Computed values

Q: What does r2SCAN give for cobalt gold nickel germanide (CoAuNi2Ge4) (space group Pm) (remark: doubtful: it includes the strain energy of another functional's geometry)?
A: The formation enthalpy is -0.10 eV atom⁻¹.

Q: What does PBE give for Cs3CoBr5 (space group I4/mcm)?
A: The cell volume per atom is 41.6 Å³/atom.
Experimentally, it has a volume of 37.39 Å³/atom (diffraction).